First-principles data

formula & space group & system & method & remark & result & measured \\
\hline
Ag2HfCl6 & - & neutral Ag vacancy in a sheet, 36-atom cell, from the pure elements & r²SCAN & - & formation energy 1.20 eV & - \\
rhombohedral Al₄CoRh₂Ir & R3̄m & - & SevenNet-0 (machine-learned potential) & - & B_0 195 GPa & - \\
Heusler GaCo₂Nb & - & - & r²SCAN & - & net magnetic moment μ 0.50 μB/atom & saturation moment per atom = 0.3475 μB \\
CsFeF4 & Pbcm & Rb substituting for Cs, 1 in 4 & r²SCAN & not the ground state & total spin magnetic moment of the cell 20 Bohr magnetons; largest local magnetic moment (spin contribution) 4.294 Bohr magnetons & - \\